Crystal  Space group  Case  Method  Remark  Result  observed
Nb₄N₅(100) surface  I4/m  6.8 Å slab  HISS+SOC  -  density of states within about 0.2 eV of the Fermi level 0.201 states/eV per atom  -
silver aluminum sulfide(101̄0) surface  R3̄m  10.1 Å slab  r2SCAN  -  electron affinity 5.48 eV  -
Fe₄Ga₂SnGe  I4/mmm  -  PBEsol  -  magnetic moment 0.09 μB/atom  -
La₂Pd₄AgSi₃  P4̄m2  -  r2SCAN  -  lattice constant a 4.340 Å; lattice constant c 10.10 Å  -
H₂P₂ZrO₆  P3̄  -  r2SCAN+D3(BJ)  doubtful  lattice constant c 5.357 Å; mean spacing of the layers 5.357 Å  a = 5.418, c = 5.579 Å (α, powder diffraction)
Mo3Cr  P4/mmm  -  vdW-DF3-opt2  -  computed band gap 0.00 eV  -
Sn₄S₆SeTe  P3m1  Sb at the Sn position (site 4 of 4), 1-in-16 replacement  LDA  doubtful: it includes the strain energy of another functional's geometry  substitution energy 0.93 eV  -
TaRh3  R-3m  (0001) surface, 4.4 Å film  r2SCAN  -  density of states within about 0.2 eV of the Fermi level 1.019 states/eV per atom  -
AcTlSe₂(112̄0) surface  R3̄m  4.5 Å slab  HSE06  -  computed smallest direct gap 2.857 eV  -
gadolinium pyrosilicate  P2₁/c  -  rigid-ion Morse (force field)  -  volume 13.4 Å³/atom  Gd2Si2O7 (P-1): volume 12.29 Å³/atom (diffraction)
NpAl₄  Imma  -  AM05  not the ground state  density of states within about 0.4 eV of the Fermi level 1.494 states/eV per atom; spin polarisation near the Fermi level 68.13 %; largest spin moment on one atom 3.593 μB  -
MgGa₂HfO₆  R3  Li at the Mg position, 1-in-4 replacement  PBEsol  -  net spin moment of the cell 0.999 μB; largest spin moment on one atom 0.106 μB  -